compound; space group; system; theory; remark; result; measured
ordered Cd₀.₂₅Zn₀.₇₅S₀.₇₅Se₀.₂₅; Pm; +1% (001) biaxial strain; PBEsol; -; static dielectric constant ε_0 9.6; -
alpha-quartz SiO₂; P3₂21; +2.4% [0001] uniaxial strain; PBE+D4; -; theoretical E_g (direct) 6.012 eV; unstrained SiO2 (P42/mnm): optical gap = 8.75 eV (single crystal, 290 K, optical absorption threshold)
PdTi₃Si₄; Pm; -1% (001) biaxial strain; PET-MAD-S 1.6 (machine-learned potential); -; "E_strained − E_unstrained 2.047 meV/atom; avg. in-plane stress (+ = tension) -2.222 GPa"; -
ordered Cs₀.₅Rb₀.₅F; R3̄m; -; PBE; -; "a-axis lattice constant 4.189 Å; unit-cell edge length c 20.59 Å; crystallographic density D_x 4.082 g/cm³; average nearest-neighbour interatomic distance 2.937 Å"; -
WSSe; P3̄m1; applied [11̄00]–[112̄0] shear of +4.5%; GW (G₀W₀@PBE); -; theoretical band-gap energy 1.11 eV; WSSe (P3m1): optical gap = 1.9 eV (film, 1 layer, 0 K, photoluminescence)
CuAlNBr; R3m; -; PBEsol; -; formation enthalpy 0.03 eV atom⁻¹; -
GaTe; -; atomically thin sheet; LDA; -; ionization potential 5.52 eV; -
Ta; Im3̄m; +1% (001) biaxial strain; SCAN; -; "density of states N(E) averaged over approximately E_F ± 0.2 eV 1.308 states/eV per atom; Fermi velocity averaged over the Fermi surface 6.202 10⁵ m/s"; -
VHfSe₄; R3̄m; -; PBEsol; -; total magnetic moment per atom 0.32 Bohr magnetons per atom; -
Nb6SiC2N3; Amm2; +1.6% uniaxial strain along [001]; rVV10; -; density of states N(E) averaged over approximately E_F ± 0.4 eV 0.517 states/eV per atom; -
alpha-Si3N4; P31c; -2.4% biaxial strain in the (0001) plane; MACE-MPA-0 (machine-learned potential); -; mean atomic volume 10.3 Å³/atom; unstrained Si3N4 (P31c): volume = 10.49 Å³/atom (diffraction)
CuBiSeO; P4/nmm; at 10 GPa; r²SCAN; without LO-TO splitting; maximum zone-center phonon frequency (no LO-TO splitting) 464 cm⁻¹; -
NiCo₂Rh; P3m1; -; LDA (VWN); -; "density of states N(E) averaged over approximately E_F ± 0.2 eV 1.241 states/eV per atom; Fermi velocity averaged over the Fermi surface 2.656 10⁵ m/s; spin polarization around the Fermi energy -31.57 %; maximum local spin moment 1.735 μB"; -
SrHfO3; Imma; -; PBE; -; "a-axis lattice constant 5.846 Å; lattice constant b 8.209 Å; unit-cell edge length c 5.853 Å; crystallographic density D_x 7.428 g/cm³; average nearest-neighbour interatomic distance 2.184 Å; minimum first-shell coordination distance d_min of O 2.097 Å"; SrHfO3 (orthorhombic perovskite, Pnma): density = 7.6 g/cm³
Mo₃Nb; P4/mmm; -; SevenNet-0 (machine-learned potential); -; bulk modulus B 239 GPa; -
rutile MgF₂; P4₂/mnm; -4.5% [100] uniaxial strain; SevenNet-0 (machine-learned potential); without LO-TO splitting; maximum zone-center phonon frequency (no LO-TO splitting) 479 cm⁻¹; unstrained MgF2 (rutile, P42/mnm): highest zone-centre phonon = 511.2 cm⁻¹ (single crystal, 300 K, Raman spectroscopy)